First-principles data

Si (P-1), neutral Si vacancy (site 4 of 4), 32-atom cell by HSE06 -> theoretical largest E<sub>g</sub> near the Fermi energy 0.650 eV, theoretical ε(lowest unoccupied) − ε(highest occupied) 0.650 eV; vs expt.: undoped Si (adamantine, Fd-3m): band gap = 1.12 eV (300 K)
hexagonal barium aluminum oxide (BaAl<sub>5</sub>O<sub>9</sub>) (P6<sub>3</sub>/mmc), point defect C<sub>O</sub> (site 1 of 3), 1-in-18 replacement by PBEsol -> mean density of states in a window of roughly ±0.4 eV centred on E<sub>F</sub> 0.312 states/eV per atom
cubic neodymium hexaboride (NdB<sub>6</sub>) (Pm-3m), (110) face, t<sub>film</sub> = 8.7 Å by PBEsol -> work function φ 5.0 eV; vs expt.: work function = 3.16 eV (single crystal, (110) face, 295 K, photoemission)
tetragonal Y-Nb-Pd compound YNbPd (I4mm), (110) face, t<sub>film</sub> = 11.4 Å by PBEsol -> E<sub>surf</sub> 1.4 J/m^2
trigonal C<sub>4</sub>HfMoSi<sub>2</sub> (P3m1) by PBEsol -> mean density of states in a window of roughly ±0.4 eV centred on E<sub>F</sub> 0.284 states/eV per atom
orthorhombic sodium yttrium copper sulfide (NaY<sub>2</sub>CuS<sub>4</sub>) (Cmcm), point defect As<sub>S</sub> (next to 2 Cu), 6.25% As-doped by r2SCAN+rVV10 (remark: doubtful) -> total spin moment per cell 0.279 μB, largest atomic spin magnetic moment 0.046 μB
tetragonal Co-Ag-Al compound CoAgAl<sub>2</sub> (P4/mmm) by LDA -> magnetization M 0.1 μ_B/atom
layered alpha-lithium aluminum oxide by HSE06 -> theoretical energy band gap 8.3 eV
cubic CCa<sub>3</sub>Te (Pm-3m), point defect I<sub>Te</sub>, 1-in-7 replacement by optB88-vdW (remark: doubtful: it includes the strain energy of another functional's geometry) -> substitution energy 0.9 eV
indium bismuth bromide (InBiBr<sub>6</sub>), 2D form by PBE+D3 (remark: doubtful: the cell and its end members may not have kept one structure) -> mixing energy relative to isostructural BiBr<sub>3</sub> and InBr<sub>3</sub> sheets -1.046 meV per atom
alpha-bismuth niobate, point defect N<sub>O</sub> (2-fold site), 1-in-32 replacement by HSE06 -> theoretical ε(lowest unoccupied) − ε(highest occupied) 2.183 eV, total spin moment per cell 1 μB, largest atomic spin magnetic moment 0.653 μB
monoclinic mercury zinc sulfide (HgZn<sub>3</sub>S<sub>4</sub>) (Cm) by SevenNet-0 (machine-learned potential) -> cell volume per atom 22 Å^3/atom
cubic strontium magnesium selenide (Sr<sub>3</sub>MgSe<sub>4</sub>) (Pm-3m) by rev-vdW-DF2 -> E<sub>form</sub> -1.8 eV/atom
CsCl-type cesium bromide, (110) face, t<sub>film</sub> = 12.0 Å by WC (remark: doubtful: it includes the strain energy of another functional's geometry) -> E<sub>surf</sub> 0.1 J/m^2
chalcopyrite lithium thioindate (I-42d), point defect Sb<sub>S</sub>, 6.25% Sb-doped by revPBE -> total spin moment per cell 1 μB, largest atomic spin magnetic moment 0.682 μB
trigonal S<sub>4</sub>SeSn<sub>4</sub>Te<sub>3</sub> (P3m1) by PET-MAD-S 1.6+D3(BJ) (machine-learned potential) -> E<sub>form</sub> -0.3 eV/atom
trigonal hafnium oxide (Hf<sub>6</sub>O) (P-31c), point defect C<sub>O</sub>, 12.5% C-doped by r2SCAN -> lattice parameter a 5.554 Å, lattice parameter c 10.22 Å, avg. dopant–NN distance (6 neighbors) 2.257 Å, ΔV/V (per-atom volumes) 0.394 %
rhombohedral Cd<sub>2</sub>SSe (R3m), point defect P<sub>S</sub>, 1-in-7 replacement by PBEsol (remark: doubtful: the moment doesn't fit the electron count, so bands are partly filled on this k-mesh) -> total spin moment per cell 0.756 μB, largest atomic spin magnetic moment 0.084 μB
cubic SrTiO3 (Pm-3m), Sb substituting for Ti, 1 in 7 by PET-OMat-S+D3(BJ) (machine-learned potential) -> substitution energy 5.4 eV
hexagonal CsMgCl3 (P63/mmc), neutral Cs vacancy, 30-atom cell by vdW-DF2 (remark: doubtful: the moment doesn't fit the electron count, so bands are partly filled on this k-mesh) -> total spin moment per cell 0.750 μB, largest atomic spin magnetic moment 0.054 μB
trigonal Ag-In compound Ag<sub>2</sub>In<sub>3</sub> (P-3m1), (0001) face, t<sub>film</sub> = 11.7 Å by r2SCAN (remark: doubtful) -> mean density of states in a window of roughly ±0.2 eV centred on E<sub>F</sub> 0.485 states/eV per atom
trigonal CIn<sub>2</sub>O (P3m1), (11-20) face, t<sub>film</sub> = 5.6 Å by PBE (remark: doubtful) -> work function φ 4.7 eV
rhombohedral cobalt metastannate (CoSnO<sub>3</sub>) (R32) by PBEsol -> lattice parameter a 5.247 Å, lattice parameter c 14.08 Å, density ρ 6.696 g/cm^3, ⟨d<sub>NN</sub>⟩ 2.035 Å, mean separation ⟨d⟩ between cobalt and its 6 closest neighbors 2.096 Å
GeCSi14 (Pm) by GFN1-xTB (tight binding) -> Hill shear modulus 27.74 GPa, polycrystalline Young's modulus (Hill) 75.32 GPa, maximum phonon frequency at Γ (simulation cell) 535.3 1/cm, alloy formation enthalpy from the Pm parent compounds CSi<sub>7</sub> and GeSi<sub>7</sub> 3.692 meV per atom, Poisson's ratio (Hill) 0.358, empirically estimated Vickers hardness 4.188 GPa
monoclinic AgCuP<sub>8</sub>Sn<sub>4</sub>Tl<sub>2</sub> (C2) by PET-OMat-S (machine-learned potential) -> E<sub>form</sub> 0.0 eV/atom
monoclinic tungsten chromium silicide (WCrSi<sub>4</sub>) (C2/m), point defect Mn<sub>Cr</sub>, 1-in-6 replacement by LDA (remark: doubtful: it includes the strain energy of another functional's geometry) -> substitution energy 0.2 eV
trigonal Ge<sub>5</sub>SiSn<sub>2</sub> (P3m1) by r2SCAN -> E<sub>form</sub> 0.1 eV/atom
monoclinic As<sub>5</sub>Ga<sub>6</sub>In<sub>2</sub>N<sub>3</sub> (Pm) by PBEsol -> E<sub>form</sub> -0.1 eV/atom
monoclinic tantalum niobium oxide (TaNbO<sub>5</sub>) (P2<sub>1</sub>/m), (010) face, t<sub>film</sub> = 5.8 Å by LDA -> electron affinity χ 4.2 eV
monoclinic Al<sub>3</sub>B<sub>5</sub>N<sub>8</sub> (Cm), neutral point defect Vac<sub>B</sub> (site 4 of 5), 32-atom host supercell by LDA (remark: doubtful: the moment doesn't fit the electron count, so bands are partly filled on this k-mesh) -> total spin moment per cell 1.248 μB, largest atomic spin magnetic moment 0.181 μB
CuPt-ordered AsIn<sub>2</sub>P, neutral point defect Vac<sub>In</sub> (next to 1 As and 3 P), 28-atom supercell, referenced to the pure elements by LDA (remark: doubtful: it includes the strain energy of another functional's geometry) -> energy of formation 4.4 eV
monoclinic hafnium tantalum niobium carbide (Hf<sub>2</sub>Ta<sub>2</sub>NbC<sub>5</sub>) (Cm), point defect Pb<sub>Ta</sub> (site 2 of 2), 1-in-6 replacement by PET-OMAD-S (machine-learned potential) -> substitution energy 7.6 eV